DFT results

compound, space group, case, functional, remark, result, experimental value
rhombohedral Sb4Se3, "R-3m, No. 166", -, HSE06+D3(BJ), -, density of states within about 0.4 eV of the Fermi level 0.075 states/eV per atom, -
orthorhombic Sn5Zn2Se3Te4, "Imm2, No. 44", -, vdW-DF2, -, density of states within about 0.4 eV of the Fermi level 0.225 states/eV per atom, -
Au8InSn2, C2/m, -1.5% biaxial strain in the (001) plane, LDA, -, density of states within about 0.4 eV of the Fermi level 0.330 states/eV per atom, -
Fe3Zn, R-3m, no spin, WC, -, density of states within about 0.4 eV of the Fermi level 1.446 states/eV per atom, -
orthorhombic Fe3Pt2Pd, "Imma, No. 74", nonmagnetic calculation, BEEF-vdW, -, density of states within about 0.4 eV of the Fermi level 2.089 states/eV per atom, -
hexagonal Nb2Mn3Au, "P63/mmc, No. 194", -, HSE06, -, density of states within about 0.4 eV of the Fermi level 0.590 states/eV per atom, -
trigonal Ba3TaTi2O9, "P-3m1, No. 164", -, MS-B86bl, -, density of states within about 0.4 eV of the Fermi level 0.218 states/eV per atom, -
monoclinic FeAg2ZnO4, "P2/m, No. 10", 120° spiral spin structure, PBEsol, -, density of states within about 0.4 eV of the Fermi level 0.383 states/eV per atom; largest spin moment on one atom 1.690 μB; energy relative to the parallel start -1.502 meV per Fe atom, -
monoclinic Ni7PdAl4, "Pm, No. 6", -, r2SCAN+rVV10, -, density of states within about 0.4 eV of the Fermi level 0.571 states/eV per atom, -
orthorhombic NiPt, "Pmma, No. 51", at 9 GPa, TM, -, density of states within about 0.4 eV of the Fermi level 1.280 states/eV per atom; spin polarisation near the Fermi level -42.66 %; largest spin moment on one atom 0.745 μB, "Ni0.5Pt0.5 (alloy, Fm-3m) at ambient pressure: ordered moment = 0.28 μB (for Ni, magnetic diffuse neutron scattering)"
monoclinic FeIr4, "C2/m, No. 12", -, r2SCAN, -, density of states within about 0.4 eV of the Fermi level 0.755 states/eV per atom; largest spin moment on one atom 3.086 μB, -
monoclinic Ti3Se5, "C2/c, No. 15", -, PBEsol, -, density of states within about 0.4 eV of the Fermi level 0.631 states/eV per atom, -
Cu3GeS4, Pmn21, -, PBEsol, -, density of states within about 0.4 eV of the Fermi level 0.486 states/eV per atom, -
orthorhombic TaNb2MoS8, "Pmm2, No. 25", "under uniaxial strain of +1% in the [100] direction, other dimensions fixed", r2SCAN+D3(BJ), -, "density of states within about 0.4 eV of the Fermi level 0.538 states/eV per atom; energy relative to the unstrained cell 1.075 meV/atom; uniaxial stress, positive in tension 1.954 GPa", -
Mn2Pd12BiSb, I4/mmm, spins ferromagnetic, MS0, -, density of states within about 0.4 eV of the Fermi level 0.633 states/eV per atom; spin polarisation near the Fermi level -4.80 %; largest spin moment on one atom 4.231 μB, -
orthorhombic TaVO4, "Pmn21, No. 31", -, r2SCAN, -, density of states within about 0.4 eV of the Fermi level 0.321 states/eV per atom; spin polarisation near the Fermi level 91.56 %; largest spin moment on one atom 1.921 μB, -
orthorhombic Zr2Cr2CN3, "Imm2, No. 44", ferromagnetic (001) planes stacked antiferromagnetically, PBEsol, -, density of states within about 0.4 eV of the Fermi level 0.526 states/eV per atom; largest spin moment on one atom 0.606 μB; energy relative to the ferromagnetic start 7.14 meV per Cr atom, -
CoAl6Ge2, P-62m, P-62m order with 50% unlike pairs, LDA, -, density of states within about 0.4 eV of the Fermi level 0.268 states/eV per atom, -
trigonal Pb3Cu2Zn2P4, "P-3m1, No. 164", -, PBEsol, -, density of states within about 0.4 eV of the Fermi level 0.220 states/eV per atom, -
trigonal WMo2TiSe8, "P3m1, No. 156", "under uniaxial strain of +3.6% in the [11-20] direction, other dimensions fixed", GFN1-xTB (tight binding), doubtful: it relaxed to a cell whose proportions differ from the given one's by over 8%, "density of states within about 0.4 eV of the Fermi level 0.352 states/eV per atom; energy relative to the unstrained cell 9.506 meV/atom; uniaxial stress, positive in tension 4.128 GPa", -
triclinic W2Rh2CoAl5, "P-1, No. 2", "ordered, space group C2/m", HSE06, -, density of states within about 0.4 eV of the Fermi level 0.296 states/eV per atom, -
orthorhombic Ta6W5Nb, "Immm, No. 71", "(001) biaxial strain, ε = -1.5%", HSE06, -, "density of states within about 0.4 eV of the Fermi level 0.716 states/eV per atom; mean in-plane stress, positive in tension -5.008 GPa", -
triclinic VTaS4, "P-1, No. 2", -, r2SCAN, "doubtful: the average over energy may be far from the value at the Fermi level itself, and can even change the other way", density of states within about 0.4 eV of the Fermi level 0.582 states/eV per atom, -
tetragonal Mg2HfZrRh2Ga2, "P-4m2, No. 115", ordered P-4m2 structure with 100% unlike-atom pairs, BEEF-vdW, -, density of states within about 0.4 eV of the Fermi level 0.479 states/eV per atom, -